Computed values

matlockite-type BaFCl (P4/nmm) / PBE+D3(BJ) / calculated band gap 5.40 eV
Y3TiO6 (P-62m), +2% isotropic strain within the (0001) plane / r²SCAN / electronic density of states near the Fermi level (within about 0.2 eV) 0.375 states/eV per atom / spin polarization near the Fermi level 76.30 % / maximum atom-resolved spin moment 0.655 μ_B / half-trace of the in-plane stress tensor (compression negative) 2.999 GPa
NaP2BiSe6 (P21) / HSE06@PBE / calculated smallest valence-to-conduction band gap at the same k-point 2.594 eV
ordered Si0.75Ge0.25O2 (C2), applied [010]–[001] shear of +1.12% / PET-OMat-S+D3(BJ) (machine-learned potential) / E_strained − E_unstrained 0.339 meV/atom / τ_shear 0.675 GPa
Ga5AlP5Sb (P3m1) / r²SCAN / elastic tensor component C44 39.98 GPa
Sb2RuCoO6 (P4mm), at 1 GPa / DFT-LDA (remark: doubtful: it relaxed to a cell whose proportions differ from the given one's by over 8%) / electronic density of states near the Fermi level (within about 0.2 eV) 0.548 states/eV per atom / maximum atom-resolved spin moment 0.001 μ_B
BN (F-43m), +3% biaxial strain in the (111) plane / GGA-PBE (remark: without LO-TO splitting) / maximum zone-center phonon frequency (no LO-TO splitting) 1028 cm^-1 [experiment: unstrained BN (F-43m): highest zone-centre phonon 1054 cm⁻¹]
alpha-lithium gallium oxide (R-3m) / GW (G0W0@PBEsol) / calculated band gap 6.66 eV [experiment: LiGaO2 (Pna21): band gap 5.2 eV]
Co3Pd (P-6m2) / r²SCAN / total magnetic moment per atom 1.46 μB per atom
Al4PAs2Sb (R3m), uniaxial strain ε = +0.5% along [0001] / r²SCAN / calculated smallest valence-to-conduction band gap at the same k-point 1.212 eV
YRe2SiC (Cmcm), -2% biaxial strain in the (001) plane / GGA-PBE / electronic density of states near the Fermi level (within about 0.2 eV) 0.470 states/eV per atom / half-trace of the in-plane stress tensor (compression negative) -7.381 GPa
Pb2HfTiO6 (P4/mmm) / DFT-LDA / calculated smallest valence-to-conduction band gap at the same k-point 1.532 eV